{"formula": "ZnHfO3", "sg": "#8", "xc": "SevenNet-l3i5 (machine-learned potential)", "shear modulus (Hill average) [GPa]": 42.34, "Young's modulus (Hill average) [GPa]": 109.9, "Poisson's ratio (Hill average)": 0.298, "longitudinal speed of sound in a polycrystal [km/s]": 4.329, "transverse speed of sound in a polycrystal [km/s]": 2.323, "elastic Debye temperature [K]": 334.1}
{"formula": "Pb7SSe3Te3", "sg": "#8", "case": "+3% shear deformation between [100] and [010]", "xc": "PBEsol", "remark": "doubtful: the cell's symmetry or starting geometry may have kept it from a lower structure", "energy relative to the unstrained cell [meV/atom]": 1.273, "shear stress [GPa]": 0.453}
{"formula": "GaHf2NbO8", "sg": "#82", "xc": "PBEsol", "remark": "doubtful", "hole mass (harmonic mean over directions) [m_e]": 1.274}
{"formula": "K2SiF6", "sg": "#225", "case": "+0.5% isotropic strain within the (111) plane", "xc": "LDA", "static dielectric constant": 4.9}
{"formula": "WMoSe2Te2", "sg": "#156", "case": "+2% isotropic strain within the (0001) plane", "xc": "rev-vdW-DF2", "mean electron effective mass [electron masses]": 0.84}
{"formula": "NaBiTi2O6", "sg": "#99", "xc": "LDA", "remark": "doubtful", "hole mass (harmonic mean over directions) [m_e]": 1.560, "shear modulus (Hill average) [GPa]": 31.28, "Young's modulus (Hill average) [GPa]": 86.23, "Poisson's ratio (Hill average)": 0.378}
{"formula": "MoSSe", "case": "sheet, +0.75% uniaxial strain in its plane, at right angles to a shortest lattice vector", "xc": "GFN1-xTB (tight binding)", "theoretical band gap [eV]": 1.19}
{"formula": "FeIr3Ni3Ge", "sg": "P4mm", "xc": "PBE", "remark": "not the ground state", "net magnetic moment [μB per atom]": 0.46}
{"formula": "LaPb2TaO6", "sg": "#146", "xc": "PBE", "formation energy [eV per atom]": -2.31}
{"formula": "In2Ca2AsSb", "sg": "P4mm", "xc": "rVV10", "volume [Å³ per atom]": 30.3}
{"formula": "AgInPCl", "sg": "#156", "case": "+3% isotropic strain within the (10-10) plane", "xc": "HSE06@PBE", "theoretical band gap [eV]": 1.25}
{"formula": "ZnTe", "xc": "LDA", "bulk modulus [GPa]": 56, "measured": "bulk modulus 50.6 GPa (zinc blende (ZnTe-I), powder, high-pressure XRD)"}